Calculated properties

[r²SCAN] magnesium telluride (space group F-43m, no. 216), shear strain of +6.75% between the [001] and [110] directions (remark: without LO-TO splitting): top optical phonon = 239 cm-1; vs experimental value: unstrained MgTe (phase not stated): zone-centre TO phonon 235 cm⁻¹ (300 K, Raman spectroscopy)
[AM05] rock salt aluminum nitride, -3.6% (001) biaxial strain, out-of-plane dimension fixed (remark: without LO-TO splitting): top optical phonon = 613 cm-1; vs experimental value: AlN (F-43m): highest zone-centre phonon 646 cm⁻¹ (film, infrared spectroscopic ellipsometry)
[MACE-MPA-0 (machine-learned potential)] ZrTi2GeO8 (space group I-4, no. 82), using the Hf2ZrGeO8 cell parameters (remark: without LO-TO splitting): top optical phonon = 660 cm-1
[SevenNet-0 (machine-learned potential)] MgHgS2 (space group R-3m, no. 166) (remark: without LO-TO splitting): top optical phonon = 385 cm-1
[GGA-PBEsol] Mg3Cd (space group Fm-3m, no. 225) (remark: without LO-TO splitting): top optical phonon = 234 cm-1
[GGA-PBEsol] CrAg8 (space group I4/mmm, no. 139) (remark: without LO-TO splitting): top optical phonon = 186 cm-1
[r2SCAN+D3(BJ)] Cs3AuI2 (space group I4/mmm, no. 139), using the Rb3AuI2 cell parameters (remark: without LO-TO splitting): top optical phonon = 102 cm-1
[GGA-PBEsol] Li2MgHfSe4 (space group P2/m, no. 10) (remark: without LO-TO splitting): top optical phonon = 303 cm-1